{"compound": "BiInO3", "space_group": "Pna21", "system": "+1.5% biaxial strain in the (010) plane", "method": "HSE06", "calculated band-gap energy [eV]": 4.2}
{"compound": "RbLiS", "space_group": "P-6m2", "method": "MACE-MPA-0 (machine-learned potential)", "volume [A^3/atom]": 26, "lab value": "RbLiS (P4/nmm): volume = 23.67 Å³/atom (diffraction)"}
{"compound": "Nb2GaB", "space_group": "Cm, monoclinic", "method": "optB88-vdW", "calculated band-gap energy [eV]": 0.0}
{"compound": "K2GaYO4", "space_group": "P2/m", "method": "HSE06", "calculated band-gap energy [eV]": 4.2}
{"compound": "cristobalite-type BAsO4", "system": "+2.4% biaxial strain in the (110) plane", "method": "PET-MAD-S 1.6 (machine-learned potential)", "remark": "without LO-TO splitting", "ω_max(Γ) [cm-1]": 964}
{"compound": "ordered Sr0.5Ca0.5O", "space_group": "Pnma, orthorhombic", "method": "r2SCAN+D3(BJ)-ATM", "remark": "without LO-TO splitting", "ω_max(Γ) [cm-1]": 580}
{"compound": "La3H2FCl6", "space_group": "Cm, monoclinic", "method": "SevenNet-l3i5+D3(BJ) (machine-learned potential)", "volume [A^3/atom]": 22}
{"compound": "MgHg2Te3", "space_group": "P3m1, trigonal", "method": "HSE06", "calculated band-gap energy [eV]": 0.6}
{"compound": "MgIrRhAl", "space_group": "F-43m, cubic", "method": "HSE06", "elastic tensor component C44 [GPa]": 111.8, "isotropic Poisson ratio (VRH)": 0.255, "isotropic aggregate V_P [km/s]": 5.728, "polycrystalline transverse sound velocity [km/s]": 3.287, "elastic Debye temperature θ_D [K]": 454.0}
{"compound": "Ca2CdSe3", "space_group": "Immm, orthorhombic", "method": "vdW-DF3-opt2", "remark": "doubtful: the gap is so narrow that the bands may be inverted", "hole effective mass (harmonic mean over directions) [m_0]": 0.386}
{"compound": "FeCo3B2", "space_group": "Fmm2, orthorhombic", "method": "HSEsol", "remark": "doubtful: the cell and its end members may not have kept one structure", "enthalpy of mixing ΔH_mix from the I4/mcm end members Fe2B and Co2B [meV per atom]": -58.76}
{"compound": "LaHBr2", "space_group": "P63/mmc, hexagonal", "method": "GW (G0W0 from HSE06)", "calculated band-gap energy [eV]": 6.0}
{"compound": "SiAsS", "space_group": "P-1", "method": "PET-MAD-S 1.6+D3(BJ) (machine-learned potential)", "volume [A^3/atom]": 23}
{"compound": "Ba2Al4Si3Sn", "space_group": "P-4m2", "method": "PBEsol", "resistivity ρ at 300 K [μΩ·cm]": 22}
{"compound": "ordered CaAl2Se0.5S3.5", "space_group": "Pm, monoclinic", "method": "PET-OMAD-S (machine-learned potential)", "G_Hill [GPa]": 23.81, "Young's modulus E in the Hill approximation [GPa]": 59.78, "maximum phonon frequency at Γ (simulation cell) [cm-1]": 502.3, "enthalpy of mixing ΔH_mix from the Cccm end members CaAl2Se4 and CaAl2S4 [meV per atom]": 4.314, "isotropic Poisson ratio (VRH)": 0.255, "isotropic aggregate V_P [km/s]": 5.189}
{"compound": "TaRu2Al", "space_group": "I-4m2", "method": "r2SCAN", "volume [A^3/atom]": 15}
{"compound": "NiCuTe", "space_group": "F-43m, cubic", "system": "-1% biaxial strain in the (001) plane", "method": "HSE06", "remark": "without LO-TO splitting", "ω_max(Γ) [cm-1]": 222}
{"compound": "Y2Cu2Zn", "space_group": "Immm, orthorhombic", "method": "HSE06", "calculated band-gap energy [eV]": 0.0}
{"compound": "Al3N2P", "space_group": "P3m1, trigonal", "method": "vdW-DF3-opt2", "volume [A^3/atom]": 13}
{"compound": "YPdZn2Al", "space_group": "Imm2, orthorhombic", "method": "LDA", "calculated band-gap energy [eV]": 0.0}
{"compound": "Nb4N4S3O", "space_group": "P1, triclinic", "method": "MACE-MPA-0 (machine-learned potential)", "formation energy from the elements [eV/atom]": -0.9}
{"compound": "HfPtO4", "space_group": "I41md, tetragonal", "method": "SevenNet-l3i5+D3(BJ) (machine-learned potential)", "bulk modulus K [GPa]": 227}
{"compound": "Ce2N2Se", "space_group": "P-3m1", "system": "-3% biaxial strain in the (0001) plane", "method": "PBEsol+SOC", "volume [A^3/atom]": 17}
{"compound": "NiZn2", "space_group": "P-3m1, trigonal", "method": "PBEsol+DMFT", "largest long-lived d-shell local moment in the paramagnetic state [μ_B]": 0.119, "largest instantaneous d-electron local moment [μ_B]": 0.926, "ratio of the quasiparticle effective mass to the band mass": 1.403}
{"compound": "ordered CdS0.4Se0.4Te0.2", "space_group": "R3m, rhombohedral", "method": "TM", "volume [A^3/atom]": 28}
{"compound": "ordered Hf0.5Ti0.5Nb4", "space_group": "Cmmm, orthorhombic", "system": "+1.5% biaxial strain in the (010) plane", "method": "PBEsol", "wavenumber of the lowest-lying optical phonon at the Brillouin zone centre (negative if imaginary) [cm-1]": 30.59}
{"compound": "PbAg2S2", "space_group": "P-3m1", "method": "HSE06", "calculated band-gap energy [eV]": 1.1}
{"compound": "LaYPtPd", "space_group": "Amm2, orthorhombic", "method": "HSE06", "formation energy from the elements [eV/atom]": -1.2}
{"compound": "Ti2Si", "space_group": "P-62m, hexagonal", "method": "r2SCAN", "ρ_ph(300 K) in the ab plane [μΩ·cm]": 68.05, "300 K lattice-scattering resistivity along c [μΩ·cm]": 12.77, "electron-phonon mass enhancement parameter λ": 0.175, "mean free path of electrons at 300 K [nm]": 8.489}
{"compound": "Cs2Al2P2S", "space_group": "C2/m", "system": "+2% biaxial strain in the (001) plane, other dimensions held", "method": "HSE06", "calculated band-gap energy [eV]": 2.6}
{"compound": "Sn2TiS2Se4", "space_group": "P-3m1, trigonal", "system": "-1.5% biaxial strain in the (0001) plane", "method": "r2SCAN+D3(BJ)", "energy relative to the unstrained structure [meV per atom]": 5.178, "mean in-plane stress (negative in compression) [GPa]": -2.373}
{"compound": "Na3HF2", "space_group": "Immm, orthorhombic", "system": "-0.8% uniaxial strain along [001]", "method": "r2SCAN", "calculated minimum vertical band gap [eV]": 6.098}